DFT results

- monoclinic SnHf₃S₈ [No. 3]: r2SCAN crystallographic density Dx 5.707 g/cm3, mean nearest-neighbor separation 2.515 Å, length of lattice vector a 5.764 Å, cell length b 7.213 Å, lattice constant c 6.373 Å, cell angle beta (conventional cell) 90.45 degrees
- CaSiP2 [I-42d]: r2SCAN crystallographic density Dx 2.495 g/cm3, mean nearest-neighbor separation 2.401 Å, length of lattice vector a 6.594 Å, lattice constant c 7.967 Å, average distance d_avg from Ca to the 4 nearest atoms 2.895 Å
- orthorhombic ordered Mg₀.₂Zn₀.₈Se₀.₈Te₀.₂ [No. 44]: r2SCAN crystallographic density Dx 4.921 g/cm3, mean nearest-neighbor separation 2.495 Å, length of lattice vector a 4.101 Å, cell length b 4.119 Å, lattice constant c 29.14 Å, Mg-site bond length averaged over the 4 nearest neighbours 2.651 Å
- Cd2Cu [P4/mmm]: r2SCAN crystallographic density Dx 9.132 g/cm3, mean nearest-neighbor separation 2.789 Å, length of lattice vector a 3.128 Å, lattice constant c 10.72 Å, Cd-site bond length averaged over the 12 nearest neighbours 2.981 Å
- tetragonal AuVNb₂ [No. 123]: r2SCAN crystallographic density Dx 10.77 g/cm3, mean nearest-neighbor separation 2.748 Å, length of lattice vector a 3.241 Å, lattice constant c 6.368 Å, Nb-site bond length averaged over the 14 nearest neighbours 2.977 Å
- monoclinic ordered Cs₀.₅Rb₀.₅Ga₀.₅In₀.₅O₂ [No. 10]: r2SCAN crystallographic density Dx 6.392 g/cm3, mean nearest-neighbor separation 2.298 Å, length of lattice vector a 5.616 Å, cell length b 3.307 Å, lattice constant c 6.811 Å, cell angle beta (conventional cell) 106.5 degrees
- tetragonal VY₂PO₈ [No. 119]: r2SCAN crystallographic density Dx 4.234 g/cm3, mean nearest-neighbor separation 1.739 Å, length of lattice vector a 7.026 Å, lattice constant c 6.161 Å, average distance d_avg from P to the 4 nearest atoms 1.545 Å, average distance d_avg from V to the 4 nearest atoms 1.705 Å
- rhombohedral La₄Ba₂S₇O [No. 160]: r2SCAN crystallographic density Dx 4.040 g/cm3, mean nearest-neighbor separation 2.766 Å, length of lattice vector a 8.386 Å, lattice constant c 21.67 Å, average distance d_avg from O to the 4 nearest atoms 2.567 Å, average distance d_avg from S to the 4 nearest atoms 2.926 Å
- orthorhombic GaB₃N₂Sb₂ [No. 44]: r²SCAN+D3(BJ) crystallographic density Dx 4.704 g/cm3, mean nearest-neighbor separation 1.969 Å, length of lattice vector a 2.902 Å, cell length b 18.76 Å, lattice constant c 4.845 Å, Sb-site bond length averaged over the 3 nearest neighbours 2.428 Å
- cubic AlRuSr₂O₆ [No. 225], (001) biaxial strain, ε = +1%: HSE06 (remark: not the ground state) crystallographic density Dx 5.787 g/cm3, mean nearest-neighbor separation 2.075 Å, shortest Al–neighbor distance in the first coordination shell 1.884 Å, distance from Al to its farthest first-shell neighbor 1.934 Å, relative change in the (001) interplanar spacing -0.747 %
- Ru4AlGe3 [Im-3m]: r2SCAN crystallographic density Dx 10.02 g/cm3, mean nearest-neighbor separation 2.595 Å, length of lattice vector a 5.992 Å, average distance d_avg from Al to the 8 nearest atoms 2.595 Å, average distance d_avg from Ge to the 8 nearest atoms 2.595 Å
- PtRuCuAl [P42/mmc]: PBEsol crystallographic density Dx 12.22 g/cm3, mean nearest-neighbor separation 2.575 Å, length of lattice vector a 4.205 Å, lattice constant c 5.944 Å, Ru-site bond length averaged over the 12 nearest neighbours 2.708 Å
- orthorhombic PdSr [No. 63]: r2SCAN crystallographic density Dx 5.939 g/cm3, mean nearest-neighbor separation 2.980 Å, length of lattice vector a 4.236 Å, cell length b 11.33 Å, lattice constant c 4.523 Å, Pd-site bond length averaged over the 2 nearest neighbours 2.775 Å; vs observed: a = 4.19, b = 11.31, c = 4.52 Å (on the paper's own axes)
- monoclinic Zn₂MgC₃N₆ [No. 12]: r2SCAN crystallographic density Dx 3.565 g/cm3, mean nearest-neighbor separation 1.465 Å, length of lattice vector a 5.616 Å, cell length b 9.728 Å, lattice constant c 5.045 Å, cell angle beta (conventional cell) 111.6 degrees
- monoclinic C₂MgN₂S₂ [No. 14]: r²SCAN+D3(BJ) crystallographic density Dx 1.904 g/cm3, mean nearest-neighbor separation 1.428 Å, length of lattice vector a 5.364 Å, cell length b 3.731 Å, lattice constant c 12.25 Å, cell angle beta (conventional cell) 92.28 degrees
- tetragonal CuAu₂PSe₄ [No. 82]: r2SCAN crystallographic density Dx 7.265 g/cm3, mean nearest-neighbor separation 2.377 Å, length of lattice vector a 5.827 Å, lattice constant c 10.83 Å, average distance d_avg from Au to the 4 nearest atoms 2.607 Å